First-principles data

Crystal	Space group	System	Functional	Remark	Result	experiment
PtTiSe4	#164	ε_biax = -1% in the (0001) plane	rev-vdW-DF2	-	lattice constant a 3.622 Å; lattice constant c 11.26 Å; density 7.251 g/cm³; mean distance to the nearest neighbour 2.542 Å; shortest distance from Se to its first shell of neighbours 2.506 Å; longest distance from Se to its first shell of neighbours 2.578 Å	-
WSiC2	Cm	+0.5% uniaxial strain along [100]	PET-OMAD-S (machine-learned potential)	-	energy relative to the unstrained cell 0.246 meV/atom; uniaxial stress, positive in tension 1.397 GPa	-
tungsten diselenide (WSe2)	-	2D sheet, biaxial strain ε_∥ = +2%	PBEsol	-	ionization potential 5.21 eV	-
Ta8C5	#166	+3% axial strain along [0001] at fixed cross-section	PBE	-	calculated band gap 0.00 eV	-
Al2NAs	#156	-	PBE+D4	-	energy of formation -0.44 eV per atom	-
LaAsO4	I41/amd	-	LDA	without LO-TO splitting	top optical phonon 848 cm⁻¹	-
NbTaAs2	#166	-	r2SCAN	-	density of states within about 0.2 eV of the Fermi level 0.840 states/eV per atom; mean Fermi velocity 5.151 10⁵ m/s	-
HfSiC2	#156	-	PBE	-	mean electron mass 0.73 electron masses	-
Sb2FeNiS2	Pm	-	PBEsol	doubtful: it includes the strain energy of another functional's geometry	energy of formation -0.17 eV per atom	-
Ni3PdGe2Si2	#6	-	PBEsol	-	density 7.623 g/cm³; mean distance to the nearest neighbour 2.335 Å; lattice constant a 5.384 Å; lattice constant b 3.387 Å; lattice constant c 5.781 Å; β of the conventional cell 90.09 °	-
SnNiLa2O6	#14	+1.5% (001) biaxial strain, out-of-plane dimension fixed	r2SCAN	-	largest spin moment on one atom 1.664 μB	-
ZnMnO2	#156	-	PBEsol	-	lattice constant a 3.290 Å; lattice constant c 5.328 Å; density 5.065 g/cm³; mean distance to the nearest neighbour 1.994 Å; shortest distance from Mn to its first shell of neighbours 2.024 Å; longest distance from Mn to its first shell of neighbours 2.028 Å	-
NiAl2	P-3m1	-0.8% uniaxial strain along [0001]	PBEsol	doubtful	mean Fermi velocity 5.879 10⁵ m/s	-
HgSe2	#205	-	PET-MAD-S 1.6 (machine-learned potential)	-	bulk modulus 47 GPa	-
SnAgLi2	#225	-	PBEsol	-	elastic constant C44 47.37 GPa; Poisson's ratio (Hill average) 0.328	-
LiInO2	I41/amd	-3% biaxial strain in the (001) plane	PBEsol+D3(BJ)	-	mean electron mass 0.28 electron masses	-
monoclinic tungsten trioxide	#14	under uniaxial strain of +2% in the [010] direction	PBEsol	doubtful	mean electron mass 0.38 electron masses	unstrained WO3 (P21/c): electron mass 0.9 m_e (298 K, approximate value)
aluminum nitride (AlN)	-	under uniaxial strain of +1% in the [0001] direction	r2SCAN	-	hole mass (harmonic mean over directions) 0.681 m_e	-
GaInO3	#148	shear strain of +1.12% between the [1-100] and [11-20] directions	PBE	-	mean electron mass 0.17 electron masses	-
Ta3ZrSi4	#25	at 6 gigapascals	r2SCAN	-	calculated band gap 0.00 eV	-
21R-silicon carbide	-	ε_biax = -1% in the (0001) plane	PBEsol	-	volume 10.2 Å³ per atom	unstrained SiC (P3m1): volume 10.34 Å³/atom (diffraction)
AlGaAs2	#8	under uniaxial strain of -0.8% in the [100] direction	MACE-MPA-0+D3(BJ) (machine-learned potential)	-	volume 22.7 Å³ per atom	-
BiCd2Ba2AsF2	#99	ε_biax = +0.5% in the (001) plane	PET-MAD-S 1.6+D3(BJ) (machine-learned potential)	-	energy relative to the unstrained cell 0.258 meV/atom; mean in-plane stress, positive in tension 0.321 GPa	-
Zn4Se3Te	#156	-	SevenNet-0 (machine-learned potential)	-	elastic constant C44 16.00 GPa; Poisson's ratio (Hill average) 0.342; longitudinal speed of sound in a polycrystal 3.848 km/s; transverse speed of sound in a polycrystal 1.885 km/s; elastic Debye temperature 215.3 K	-